{"formula": "boron nitride (BN)", "case": "thin (110)-oriented layer, about 9 Å thick", "xc": "DFT-LDA", "electron affinity [eV]": 4.7}
{"formula": "Al2GaP2As", "sg": "P3m1", "case": "(11-20) facet, 5.9 Å film", "xc": "r2SCAN meta-GGA", "electron affinity [eV]": 5.1}
{"formula": "GeBiSbTe4", "case": "neutral Te vacancy (next to 3 Ge) in a sheet, 28-atom cell", "xc": "DFT (PBEsol)", "remark": "doubtful", "electron affinity [eV]": 4.6}
{"formula": "BiSbSe3", "sg": "R3m", "case": "ultrathin sheet, 2 layers", "xc": "PBE+D3(BJ)", "remark": "doubtful", "electron affinity [eV]": 5.0}
{"formula": "β-trisilicon tetranitride", "case": "(0001) facet, 4.4 Å film", "observed": "Si3N4 (amorphous): electron affinity 2.1 eV", "xc": "DFT (PBE)", "electron affinity [eV]": 4.6}
{"formula": "ZnMg4O5", "sg": "Immm", "case": "(010) facet, 6.3 Å film", "xc": "DFT (PBEsol)", "electron affinity [eV]": 2.3}
{"formula": "alpha-quartz silicon(IV) oxide", "sg": "P3_121", "case": "(0001) facet, 9.2 Å film", "observed": "SiO2 (amorphous): electron affinity 0.9 eV (300 K, approximate)", "xc": "DFT (PBE)", "electron affinity [eV]": 4.8}
{"formula": "SnSi3", "sg": "R3m", "case": "(11-20) facet, 6.0 Å film, hydrogen-capped", "xc": "DFT (PBE)", "electron affinity [eV]": 3.4}
{"formula": "Bi4Sb2STe8", "sg": "C2/m", "case": "ultrathin sheet, 1 layer", "xc": "HSE06 hybrid DFT", "electron affinity [eV]": 4.4}
{"formula": "ZrHfS4", "sg": "P2/m", "case": "ultrathin sheet, 2 layers", "xc": "HSEsol", "electron affinity [eV]": 5.2}
{"formula": "2H-zinc monosulfide", "case": "(11-20) facet, 5.8 Å film", "observed": "ZnS (phase not stated): electron affinity 3.9 eV (300 K)", "xc": "r²SCAN+rVV10", "electron affinity [eV]": 3.2}
{"formula": "MoHfO5", "sg": "Cm", "case": "(010) facet, 7.7 Å film", "xc": "DFT (PBEsol)", "electron affinity [eV]": 5.0}
{"formula": "stannic sulfide (SnS2)", "sg": "Fd-3m", "case": "(001) facet, 10.4 Å film", "observed": "SnS2 (2H polytype, hexagonal layered, P-3m1): electron affinity 4.16 eV (single crystal, (001) face, 300 K, IPES and XPS secondary electron cut-off)", "xc": "DFT (PBE)", "electron affinity [eV]": 4.9}
{"formula": "corundum-type In2O3", "sg": "R-3c", "case": "(0001) surface, 4.9 Å film", "observed": "In2O3 (Ia-3): electron affinity 4.5 eV", "xc": "PBE+D3", "electron affinity [eV]": 4.4}
{"formula": "HfSSe", "sg": "P3m1", "case": "ultrathin sheet, 3 layers", "xc": "vdW-DF-cx", "remark": "doubtful", "electron affinity [eV]": 5.0}
{"formula": "KCl", "case": "(001) film, about 12 Å thick, with Tl for the outermost K", "xc": "DFT-LDA", "electron affinity [eV]": 2.7}
{"formula": "griceite (lithium fluoride)", "case": "(110) facet, 4.3 Å film", "observed": "LiF (Fm-3m): electron affinity 1 eV (nanostructure, 15 nm nanocrystalline film on Si(001), not epitaxial, (e)", "xc": "rSCAN", "electron affinity [eV]": 0.8}
{"formula": "rock-salt PbTe", "sg": "Fm-3m", "case": "(110) surface, 4.6 Å film", "observed": "PbTe (Fm-3m): electron affinity 4.6 eV (photoemission)", "xc": "DFT (PBE)", "electron affinity [eV]": 3.6}
{"formula": "rock-salt caesium bromide", "case": "(001) facet, 14.4 Å film", "xc": "HSE06 hybrid DFT", "electron affinity [eV]": 1.1}
{"formula": "anatase TiO2", "sg": "I41/amd", "case": "(110) surface, 12.0 Å film", "observed": "TiO2 (anatase, I41/amd): electron affinity 4.1 eV (conduction band minimum relative to vacuum)", "xc": "DFT (PBEsol)", "electron affinity [eV]": 4.5}
{"formula": "Nb2AsP", "sg": "Pc", "case": "(010) facet, 14.3 Å film", "xc": "DFT (PBE)", "electron affinity [eV]": 4.0}
{"formula": "AlGa4As5", "sg": "Cm", "case": "(11-20) facet, 8.1 Å film", "xc": "DFT (PBEsol)", "electron affinity [eV]": 4.1}
{"formula": "Hf3S5Se", "sg": "Cm", "case": "sheet, 1 layer", "xc": "HSE06@PBE", "electron affinity [eV]": 4.7}
{"formula": "ilmenite sodium metaniobate", "case": "(10-11) facet, 8.9 Å film", "xc": "DFT (PBE)", "electron affinity [eV]": 2.3}